How well do first-principles methods describe Na2H2P2O7 (Fddd)?

### Volume
| source | value | notes |
|---|---|---|
| expt. | 11.21 Å³/atom | diffraction |
| r2SCAN | 10.99 Å³/atom | calculated |